DFT results

| Compound | Space group | System | Theory | Remark | Result | measured |
|---|---|---|---|---|---|---|
| V2Pd3Pt3 | Pmmm | - | SevenNet-0 (machine-learned potential) | - | G_Hill 54.49 GPa; Young's modulus (Voigt–Reuss–Hill average) 150.2 GPa; VRH Poisson's ratio 0.379; polycrystalline longitudinal sound velocity 4.460 km s⁻¹; transverse acoustic velocity vT in polycrystalline form 1.970 km s⁻¹; Debye temperature ΘD from the average sound velocity 269.2 K | - |
| trigonal PbCd2SSe2 | P3m1 | lattice fixed to that of PbGe2SSe2 | mBEEF | - | calculated smallest direct gap 1.331 eV | - |
| rhombohedral Mo-Ru-Ga compound Mo3Ru3Ga2 | R3m | - | PET-MAD-S 1.6 (machine-learned potential) | - | single-crystal elastic constant C44 96.22 GPa; VRH Poisson's ratio 0.319; polycrystalline longitudinal sound velocity 6.011 km s⁻¹; transverse acoustic velocity vT in polycrystalline form 3.097 km s⁻¹; Debye temperature ΘD from the average sound velocity 423.7 K | - |
| tetragonal Y-Pd-Bi compound YPd2Bi | P4/mmm | P4/mmm configuration, 67% heteroatomic pairs | TPSS | doubtful | electronic DOS in a window of about ±0.4 eV centered on the Fermi energy 0.512 states/eV per atom | - |
| tetragonal silver magnesium fluoride Ag3Mg2F7 | I4/mmm | under 16 GPa pressure | PBEsol | - | optical transition energy (median) 10.30 eV | - |
| Sr3As2O4Te2 | R-3m | - | rVV10 | without LO-TO splitting | highest Γ-point phonon frequency 412 cm^-1 | - |
| tetragonal ordered Mg0.2Zn0.8S0.2Te0.8 | I-4m2 | +3% strain applied along the [110] axis | PBEsol | - | calculated smallest direct gap 1.188 eV | - |
| orthorhombic ordered In0.4Al0.6P0.8Sb0.2 | Imm2 | - | r2SCAN | doubtful | average electron effective mass 0.35 m0 | - |
| Zr3CoBi | P21/m | - | LDA | - | electronic DOS in a window of about ±0.2 eV centered on the Fermi energy 0.868 states/eV per atom | - |
| GaAl3AsSb3 | P3m1 | +2% biaxial strain in the (10-10) plane | PBEsol | doubtful: the k-mesh, or the interpolation on it, may be too coarse | electronic DOS in a window of about ±0.2 eV centered on the Fermi energy 0.032 states/eV per atom | - |
| trigonal ordered Mg0.5Cd0.25Zn0.25S | P3m1 | biaxially strained by +1.2% in the (0001) plane | r2SCAN | - | calculated energy gap 2.5 eV | - |
| orthorhombic Ru-Ga compound RuGa2 | Fddd | biaxially strained by +0.5% in the (001) plane | GW (G0W0@r2SCAN) | - | calculated energy gap 1.0 eV | unstrained RuGa2 (Fddd): band gap = 0.42 eV |
| tetragonal BaRu2SiP | I4mm | -2% strain applied along the [001] axis | r2SCAN | - | electronic DOS in a window of about ±0.2 eV centered on the Fermi energy 0.398 states/eV per atom; strain energy 1.469 meV per atom; uniaxial stress (tension positive) -1.247 GPa | - |
| orthorhombic calcium silver tin nitride Ca4AgSnN2 | Amm2 | - | rSCAN | - | electronic DOS in a window of about ±0.2 eV centered on the Fermi energy 0.248 states/eV per atom | - |
| triclinic C12H14N4O6Hg | P-1 | - | PBEsol+D3 | - | average electron effective mass 1.79 m0 | - |
| orthorhombic W-Ru-Ni compound W2Ru5Ni | Amm2 | biaxially strained by +1% in the (001) plane | r2SCAN+SOC | - | electronic DOS in a window of about ±0.2 eV centered on the Fermi energy 0.663 states/eV per atom | - |
| tetragonal Ba2CuFeO3S | P4/nmm | biaxially strained by -2.4% in the (100) plane | PBEsol | - | magnetic moment per atom 0.6 μB/atom | - |
| C54 TiGe2 | - | +1.5% strain applied along the [010] axis | r2SCAN | - | electronic DOS in a window of about ±0.2 eV centered on the Fermi energy 0.339 states/eV per atom; strain energy 2.240 meV per atom; uniaxial stress (tension positive) 3.268 GPa | - |
| Zr3HfAl2C2 | P-3m1 | - | PBEsol | - | D_calc 6.537 g/cc; average nearest-neighbour interatomic distance 2.457 angstrom; a-axis length 3.278 angstrom; cell length c 28.95 angstrom; mean distance d_avg of the 3 nearest atoms from the Hf site 2.256 angstrom | - |
| triclinic C14H12N2O4 | P-1 | biaxially strained by -0.8% in the (001) plane | HSE06+D3 | - | a-axis length 3.812 angstrom; cell parameter along the b axis 8.780 angstrom; cell length c 9.772 angstrom; D_calc 1.498 g/cc; average nearest-neighbour interatomic distance 1.131 angstrom; shortest center-to-vertex distance in the O coordination polyhedron 1.053 angstrom | C14H12N2O4 (P-1): a = 3.875, b = 8.906, c = 10.016 Å (on the paper's own axes) |
| Hg3SeTe2 | Cc | - | vdW-DF3-opt2 | doubtful: it includes the strain energy of another functional's geometry | E_f -0.1 eV/atom | - |
| CoAl3 | P63/mmc | +0.75% uniaxial strain along [0001] | HSE06 | - | mean atomic volume 14 Å3/atom | - |
| orthorhombic Al4GaNP4 | Imm2 | +1% strain applied along the [001] axis | PET-OMat-S (machine-learned potential) | - | mean atomic volume 19 Å3/atom | - |
| hexagonal Ti-Pt-Pd-Ga compound Ti2PtPdGa2 | P-6m2 | - | PBEsol | without LO-TO splitting | highest Γ-point phonon frequency 294 cm^-1 | - |